Tl3AgTe2 (P21/c): calculated and measured properties

Volume. Calculations give 29.63 Å³/atom with GGA-PBEsol, 30.56 Å³/atom with r²SCAN+rVV10 and 29.63 Å³/atom with PET-OMAD-S (machine-learned potential). In the lab it is 30.15 Å³/atom (diffraction).

Formation energy. Calculations give -0.316 eV/atom with r²SCAN, -0.281 eV/atom with PET-OMat-S (machine-learned potential), -0.293 eV/atom with r²SCAN+rVV10, -0.319 eV/atom with HSE and -0.207 eV/atom with GGA-PBEsol. Experiment gives -149 kJ/mol, or -0.258 eV per atom (formation enthalpy, at 298 K, by electromotive force measurements), -147.3 kJ/mol, or -0.2544 eV/atom (formation enthalpy, 298 K, EMF) and -149.1 kJ/mol, or -0.2576 eV/atom (formation enthalpy, 298 K, EMF).